| Compound | Space group | Functional | Result | measured |
|---|---|---|---|---|
| Nb3Ge (niobium germanide) | P4_2/n, tetragonal | r2SCAN+rVV10 | density 8.40 g/cm³; energy above competing phases 8 meV/atom; cohesive energy 6.48 eV/atom; states at Fermi level 0.60 per eV per atom | Nb3Ge (β-W type, Pm-3n): density = 8.47 g/cm³ (X-ray density) |
| LiMnO2 | Pmmn | HSE | volume 9 Å³/atom | volume = 9.17 Å³/atom (diffraction) |